First-principles data

Within vdW-DF2, AuGa2 [Fm-3m] is found to have a V/N of 24.2 Å³/atom. Experiment gives it a volume of 18.57 Å³/atom (diffraction).

Within HISS, SnP2S6 [R3] (lattice parameters and atomic positions from r2SCAN+rVV10) is found to have a calculated minimum direct band gap of 2.79 eV.